DFT results

Formula & Space group & System & expt. & Theory & Remark & Result \\
\hline
SiAs2O7 & P63/m & - & - & MACE-MPA-0 (machine-learned potential) & without LO-TO splitting & top zone-centre optical mode 987 cm^-1 \\
Br2CsISn perovskite & P4/mmm, #123 & uniaxial strain ∥ [110]: +2% & unstrained Br2CsISn (alloy, Pm-3m): band gap = 1.65 eV (optical absorption onset) & GW (G0W0@PBE) & - & computed smallest valence-to-conduction band gap at the same k-point 1.031 eV \\
AlB3N3P & Pmm2 & - & - & PBE+D3(BJ) & - & volume 11 Å³ per atom \\
HgPd2Ti & Fm-3m, #225 & - & - & PET-OMAD-S (machine-learned potential) & - & formation enthalpy -0.4 eV atom⁻¹ \\
S2V & Pnnm, #58 & - & - & GGA-PBEsol & - & D(E) averaged from about 0.2 eV below to about 0.2 eV above EF 0.534 states/eV per atom; spin polarization around the Fermi energy 41.09 %; maximum local spin moment 0.822 Bohr magnetons; ΔE relative to P42/mnm -44.77 meV/atom \\
SrZn3O4 & R-3m & - & - & rigid-ion Morse (force field) & - & volume 11 Å³ per atom \\
AlGaP2 & Pmn21, #31 & (001)-plane biaxial strain: +1.5% & - & GGA-PBEsol & doubtful & mean electronic dielectric constant ε∞ 9.481; n∞ (orientational average) 3.079 \\
HSeY & P-6m2, #187 & +2.4% strain along the [11-20] axis, no transverse cell relaxation & - & HSE06@PBE & - & computed energy gap 2.2 eV \\
Cd5Mg3 & P3m1, #156 & uniaxial strain ∥ [1-100]: +3% & - & GGA-PBEsol & - & volume 21 Å³ per atom \\
NiAs-type PtBi & P63/mmc & - & - & WC & - & D(E) averaged from about 0.2 eV below to about 0.2 eV above EF 0.483 states/eV per atom; mean Fermi velocity ⟨vF⟩ 8.688 10⁵ m/s \\
Mg5S4Se & Cm, #8 & - & - & MACE-MPA-0 (machine-learned potential) & - & K0 54 GPa \\
Bi3N8V3 & Pm, #6 & - & - & PET-OMat-S (machine-learned potential) & - & K0 55 GPa \\
InGa2AlP4 & Cm & +2% biaxial strain in the (010) plane, other dimensions held & - & GGA-PBEsol & - & computed smallest valence-to-conduction band gap at the same k-point 0.963 eV \\
Cd5SeTe4 & C2/m, #12 & - & - & PET-OMat-S (machine-learned potential) & - & volume 28 Å³ per atom \\
Be4HgTe5 & I-4m2, #119 & - & - & SevenNet-l3i5 (machine-learned potential) & - & C44 24.74 GPa \\
ScB3N4 & Imm2 & - & - & PET-OMAD-S (machine-learned potential) & doubtful: it includes the strain energy of another functional's geometry & formation enthalpy -0.5 eV atom⁻¹ \\